First-principles data

Calculations on CoIrPt2Si2 in No. 115 with HSE06 (remark: doubtful: it includes the strain energy of another functional's geometry) yield a mixing energy relative to CoPtSi and IrPtSi in the P4/nmm structure of -10.78 meV per atom.
With DD-r²SCANH, we obtain for O3PSc in No. 160 a computed energy gap of 6.15 eV.
With LDA, we obtain for a silver-on-tin substitution in hexagonal Ni3Sn (site fraction 1/6) a DOS near EF (about ±0.4 eV) of 1.173 states/eV per atom.
Calculations on Ag4SnSb in P4/mmm with LDA (remark: doubtful: it includes the strain energy of another functional's geometry) yield a ΔEf of 0.08 eV atom⁻¹.
Calculations on a slab cut parallel to the (001) plane of Al2Cr (ca. 12 Å thick) with PBEsol yield a DOS near EF (about ±0.2 eV) of 0.655 states/eV per atom, a spin polarization P close to the Fermi level of 22.03 % and a largest local magnetic moment (spin contribution) of 2.853 μ_B.
Calculations on the (110) surface of MoRh2Zn in P4/mmm (5.9 Å film) with LDA yield an electron work function of 4.98 eV.
Calculations on the (110) surface of Cr2TaW in No. 225 (thickness t = 8.6 Å) with r²SCAN+rVV10 yield a DOS near EF (about ±0.2 eV) of 0.881 states/eV per atom.
With PBEsol, we obtain for Zr3S in I-4 a bulk modulus B0 of 129 GPa.
With PBEsol, we obtain for neutral antisite nickel on the chromium sublattice in Cr4GaNiS8 in No. 216 (28-atom host supercell, chemical potentials taken from the elemental phases) a defect formation enthalpy ΔHf of 1.01 eV.
Measurements on HfIr3 (Pm-3m) find a bulk modulus of 297.9 GPa (sound velocity). With r2SCAN, we obtain for Cu3Au-type HfIr3 a bulk modulus B0 of 300 GPa.
With PBEsol, we obtain for a nitrogen-on-oxygen substitution in BiGaO3 in No. 148 (site fraction 1/24) (remark: doubtful: it relaxed to a cell whose proportions differ from the given one's by over 8%) a computed maximum gap around the Fermi energy of 1.981 eV and a computed occupied-unoccupied gap of 0.785 eV.
With r²SCAN+rVV10, we obtain for a two-dimensional (2D) nanosheet of CNiO5 in No. 1 (1 monolayer) (remark: doubtful: the run may have ended in a false, metastable or unconverged electronic or spin state) a magnetization M of 0.29 μB per atom.
With HSE06, we obtain for a bismuth-on-arsenic substitution in As2GeTe4 in No. 166 (12.5% Bi-doped) a computed maximum gap around the Fermi energy of 0.522 eV and a computed occupied-unoccupied gap of 0.522 eV.
With rMS-RPBEl, we obtain for a lutetium-on-gold substitution in A15 AuV3 (site fraction 1/8) a DOS near EF (about ±0.4 eV) of 1.309 states/eV per atom.
With PBEsol, we obtain for the (001) surface of AgCuLa in No. 12 (thickness t = 11.5 Å) a DOS near EF (about ±0.2 eV) of 0.692 states/eV per atom.
With PBEsol, we obtain for the (110) surface of Ti2NbSn in Cmcm (10.4 Å film) a DOS near EF (about ±0.2 eV) of 1.023 states/eV per atom.